TaWN2 (P3m1), neutral V_N defect (next to 3 Ta and 1 W), 32-atom supercell at +0.8% (0001) epitaxial strain | PW91 | density of states within about 0.4 eV of the Fermi level: 0.480 states/eV per atom
Na2CdPb (F-43m), Sn_Cd defect, 1 out of 8 | GGA-PBE | density of states within about 0.4 eV of the Fermi level: 0.269 states/eV per atom
TaMnSi (P31m) | GGA-PBE | density of states within about 0.4 eV of the Fermi level: 0.646 states/eV per atom | spin polarisation near the Fermi level: 20.28 % | largest spin moment on one atom: 0.825 μB
MnB2 (P6/mmm) | GGA-PBEsol | density of states within about 0.4 eV of the Fermi level: 0.269 states/eV per atom | largest spin moment on one atom: 2.178 μB [experiment: ordered moment 2.6 μB (powder, for Mn, neutron diffraction)]